Simulation summary

| crystal | space group | system | functional | remark | highest Γ-point phonon frequency [cm-1] | expt. |
|---|---|---|---|---|---|---|
| InN | - | uniaxially strained by -1.5% along [0001], zero transverse strain | GFN1-xTB (tight binding) | without LO-TO splitting | 439 | InN (F-43m): highest zone-centre phonon 457 cm⁻¹ (film, Raman scattering) |
| Ru9Pt | P-6m2 | - | GGA-PBEsol | without LO-TO splitting | 274 | - |